Calculated properties

ordered Mg0.5Zn0.5O in Cmmm, #65 by HSE03 -> theoretical lowest direct bandgap 3.427 eV [measured: Mg0.5Zn0.5O (alloy, P63mc): band gap 4.5 eV (film)]
zinc-blende CdTe in F-43m, (110) surface, 6.9 Å film by GGA-PBEsol -> EA 3.7 eV [measured: CdTe (zinc blende, F-43m): electron affinity 4.3 eV]
CoPdGe2 in Pmn2_1, #31, (100) slab, 6.8-Å-thick slab by PET-OMat-S (machine-learned potential) -> E_surf 1.3 J m-2
C14 HfAl2 in P63/mmc by GGA-PBEsol -> density of states within about 0.4 eV of the Fermi energy 0.357 states/eV per atom
ordered Ge0.5Si2.5N4 in R-3m, #166 by GGA-PBEsol -> theoretical widest band gap in the vicinity of the Fermi level 2.281 eV, theoretical gap between the highest occupied and lowest unoccupied levels 2.281 eV
IrPtSi2 in P2_1/m, #11 by GGA-PBEsol -> E_f -0.8 eV atom⁻¹
TlIn in R-3m, (11-20) surface, 7.0 Å film by revPBE -> density of states within about 0.2 eV of the Fermi energy 0.515 states/eV per atom
manganese monosulfide, (001) surface slab, roughly 12 angstroms thick by GGA-PBE (remark: not the ground state) -> magnetization M 2.1 μ_B/atom
TaWMo in Fmm2, #42, (010) slab, 4.5-Å-thick slab by EAM (force field) -> E_surf 2.2 J m-2
CaIrSi3 in I4mm, As substituting for Si (5-fold site), 1 in 15 by GGA-PBE -> a-axis length 4.225 Å, c 9.946 Å, ⟨dNN⟩ (dopant site, 5-fold coordination) 2.640 Å, atomic volume change ΔΩ/Ω0 0.869 %
BiI3 in P-31m by PBE+D3(BJ) -> theoretical energy band gap 2.2 eV [measured: BiI3 (rhombohedral R-3): optical gap 1.67 eV (single crystal)]
WSSe in P-3m1, #164, 2D sheet, 4-layer by GGA-PBE -> EA 3.6 eV
ordered In0.75Ga0.25Se in P3m1, #156, lead dopant on an indium site (PbIn) (site 1 of 3), 8.33% Pb-doped by PBE+D3(BJ) -> a-axis length 3.984 Å, c 16.68 Å, ⟨dNN⟩ (dopant site, 4-fold coordination) 2.851 Å, atomic volume change ΔΩ/Ω0 1.623 %
Zn2SSe in P3m1, (11-20) surface, 9.9 Å film by r²SCAN -> theoretical energy band gap 2.7 eV
In2Ga2As3P in Fmm2, under -1% of biaxial strain in the (010) plane ({100} on the underlying tetragonal axes) by HSE06@PBE -> theoretical widest band gap in the vicinity of the Fermi level 0.823 eV, theoretical gap between the highest occupied and lowest unoccupied levels 0.823 eV
Si3C in Imm2, #44, (110) slab, 16.1-Å-thick slab by r²SCAN -> E_surf 1.6 J m-2
PbSiC2 in R3m, #160, (11-20) slab, 8.5-Å-thick slab by GGA-PBEsol -> mean distance to the closest neighbouring atom 1.947 Å, distance between the top and bottom atomic planes of the slab 8.040 Å, shortest interatomic contact 1.786 Å
HfFeGe in P-62m, #189, (10-10) slab, 11.2-Å-thick slab by GGA-PBEsol (remark: doubtful) -> magnetization M 0.2 μ_B/atom
quartz (silicon dioxide) in P3_221, #154, (0001) slab, 10.9-Å-thick slab by PBE0@PBE -> EA 3.6 eV [measured: SiO2 (amorphous): electron affinity 0.9 eV (298 K)]
Sn2S2SeTe in P3m1, #156, neutral missing tin atom (VSn) (next to 3 S and 3 Se), supercell of 24 atoms by PBE+D3 (remark: doubtful) -> density of states within about 0.4 eV of the Fermi energy 0.341 states/eV per atom
CoNi3Si8 in R-3m, #166, arsenic dopant on a silicon site (AsSi) (site 3 of 4), 12.5% As-doped by GGA-PBE -> a-axis length 3.844 Å, c 38.60 Å, ⟨dNN⟩ (dopant site, 4-fold coordination) 2.442 Å, atomic volume change ΔΩ/Ω0 3.956 %
HfZr3O8 in Amm2, neutral Zr vacancy (site 2 of 2), 24-atom cell by GGA-PBEsol -> cell spin magnetic moment 3.999 μ_B, maximum site-projected spin moment 0.571 μ_B
LaThRu6B4 in P6/mmm, #191 by GGA-PBEsol -> E_f -0.5 eV atom⁻¹
LaSc2GaO6 in R3, #146 by AM05 -> hole eff. mass (directional harmonic avg.) 1.764 m_0